Task: estimate the r2SCAN0 result for VNaSi2O6 pyroxene.
Answer: volume 10.5 Å³ per atom
When it is measured, the volume is 10.67 Å³/atom (296 K, diffraction).

Task: estimate the DFT-PBEsol result for La5Ge3 (space group P63/mcm).
Answer: volume 29.1 Å³ per atom

Q: What does B3LYP give for ZnCs2Ge3S8 (space group P21/c) (cell and ions relaxed in r2SCAN+rVV10) (remark: it relaxed far from the starting structure)?
A: The theoretical band gap is 3.50 eV.
As measured, ZnCs2Ge3S8 (phase not stated) has a band gap of 3.32 eV.

Q: What does r2SCAN+rVV10 give for rhombohedral LaAlO3 (space group R-3c)?
A: The elastic constant C33 is 417 GPa, the elastic constant C44 is 126 GPa and the elastic constant C66 is 110 GPa.
Experiment gives it a C33 of 411 GPa (Brillouin scattering and ultrasound), a C44 of 121 GPa (Brillouin scattering and ultrasound) and a C66 of 93 GPa (Brillouin scattering and ultrasound).

Task: estimate the BLYP result for B2 AuY.
Answer: volume 24.5 Å³ per atom
Experimentally, AuY (Pm-3m) has a volume of 22.54 Å³/atom (diffraction).

Task: estimate the AM05 result for potassium tetrasilicate (K2Si4O9) (space group P63/m).
Answer: lattice constant a 6.652 Å and lattice constant c 9.587 Å
In the lab, it shows a = 6.612, c = 9.51 Å (high-pressure phase K2SiSi3O9).

Q: What does HSEsol give for monoclinic molybdenum dioxide?
A: The formation energy is -1.99 eV per atom.
Experiment gives it a formation enthalpy of -588.7 kJ/mol (298 K).

Task: estimate the r2SCAN0 result for chrysoberyl (beryllium aluminate).
Answer: theoretical least direct gap 9.93 eV
Measurements on it find a band gap of 9.0 eV (single crystal, 300 K, estimate from VUV reflection and luminescence excitation spectra).

Task: estimate the HSEsol result for lithium fluoride (LiF).
Answer: lattice constant a 3.964 Å
When it is measured, a = 4.017 Å (cubic, 298 K).

Task: estimate the HSEsol result for CuSiO3·H2O (space group R-3).
Answer: isotropic shear modulus 47.0 GPa, isotropic Young's modulus 122 GPa, isotropic Poisson's ratio 0.302, elastic constant C11 168 GPa, elastic constant C12 76.4 GPa and elastic constant C13 63.2 GPa

Q: What does r2SCAN, corrected for spin-orbit coupling give for Ti2SnC MAX phase (space group P63/mmc)?
A: The formation energy is -0.80 eV per atom.

Task: estimate the DFT (r2SCAN) result for Ti5Ge3 (space group P63/mcm).
Answer: formation energy -0.75 eV per atom
Experimentally, it has a formation enthalpy of -558.4 kJ/mol (powder, 298 K, Knudsen effusion mass spectrometry).

Q: What does revPBE+D3 give for copper aluminate (CuAl2O4) (space group Fd-3m)?
A: The spin moment of Cu is 0.63 μB.

Q: What does vdW-DF3-opt2 give for CeMoO4Cl (space group Pc)?
A: The lattice constant a is 9.606 Å, the lattice constant b is 5.848 Å, the lattice constant c is 7.578 Å and the cell angle β is 90.12 degrees.

Task: estimate the RPBE result for K2AgIn3Se6 (space group C2/c).
Answer: theoretical band gap 1.11 eV

Task: estimate the HSEsol result for orthorhombic aluminum tungstate.
Answer: volume 15.2 Å³ per atom

Q: What does r2SCAN+rVV10 give for AlNb2C MAX phase (space group P63/mmc)?
A: The isotropic shear modulus is 122 GPa, the isotropic Young's modulus is 300 GPa, the isotropic Poisson's ratio is 0.235, the elastic constant C11 is 332 GPa, the elastic constant C12 is 109 GPa and the elastic constant C13 is 125 GPa.
In experiments on it, the shear modulus is 117 GPa, the Young's modulus is 294 GPa (polycrystal) and the Poisson's ratio is 0.21.

Task: estimate the DFT-PBEsol result for InSmBa2Se5 (space group Cmc21).
Answer: formation energy -1.65 eV per atom

Task: estimate the DFT-PBE result for 6H-perovskite ZnBa3Sb2O9.
Answer: volume 14.9 Å³ per atom
As measured, it has a volume of 14.29 Å³/atom (diffraction).

Q: What does MS2 give for praseodymium scandate (PrScO3) (space group Pnma)?
A: The formation energy is -3.58 eV per atom.

Task: estimate the rev-vdW-DF2 result for spinel zinc gallate.
Answer: bulk modulus 176 GPa
Experimentally, it has a bulk modulus of 233 GPa (spinel).

Task: estimate the r2SCAN+rVV10 result for MoPt2-type Pt2V.
Answer: lattice constant a 2.719 Å, lattice constant b 3.810 Å and lattice constant c 8.329 Å
Experimentally, it has a = 2.73, b = 3.8, c = 8.323 Å (diffraction, on the paper's own axes).

Task: estimate the hybrid DFT (HSE06) result for Ba3NiSb2O9 (space group P63mc).
Answer: formation energy -2.12 eV per atom

Q: What does revPBE+D3 give for Sn3Sc5 (space group P63/mcm)?
A: The magnetic moment is 0.00 μB per atom.

Q: What does DFT (r2SCAN) give for KTP-type rubidium titanyl arsenate (structure relaxed with r2SCAN+D4) (remark: of the electrons alone, at long wavelengths)?
A: The refractive index is 1.89 and the birefringence is 0.111.
Measurements on it find a refractive index of 1.811 (orthorhombic, single crystal, at 1064 nm, middle principal value) and a size of the birefringence of 0.0782 (at 1064 nm).

Q: What does B3LYP give for strontium hexaferrite (SrFe12O19) (space group P63/mmc)?
A: The formation energy is -1.89 eV per atom.

Q: What does BEEF-vdW give for calcite-type cadmium carbonate?
A: The formation energy is -1.37 eV per atom.
In experiments on CdCO3 (R-3c), the formation enthalpy is -750.6 kJ/mol, or -1.556 eV/atom.

Q: What does RPBE give for Ce2O3 (space group P-3m1)?
A: The formation energy is -3.13 eV per atom.
In experiments on it, the formation enthalpy is -429.31 kcal/mol (hexagonal, 298.15 K, oxygen bomb calorimetry).

Task: estimate the optB88-vdW result for HgGdCsSe3 (space group Cmcm).
Answer: volume 31.8 Å³ per atom
Measurements on it find a volume of 31.44 Å³/atom (153 K, diffraction).

Q: What does RPBE give for chalcopyrite copper gallium sulfide (space group I-42d)?
A: The bulk modulus is 66 GPa.
Experimentally, it has a bulk modulus of 94 GPa (chalcopyrite).

Q: What does DFT (r2SCAN) give for xenotime YPO4 (space group I41/amd)?
A: The formation energy is -3.30 eV per atom.

Task: estimate the DFT-PBE result for AlB2-type manganese diboride.
Answer: formation energy -0.30 eV per atom
Experimentally, MnB2 (P6/mmm) has a formation enthalpy of -63.3 kJ/mol (298 K, solution calorimetry).